First-principles data

1. cubic quadruple perovskite CaMn₇O₁₂: r2SCAN+U incompressibility 200 GPa; vs observed: CaMn7O12 (rhombohedral quadruple perovskite, R-3): bulk modulus 190 GPa (single crystal, 300 K, high-pressure single-crystal XRD)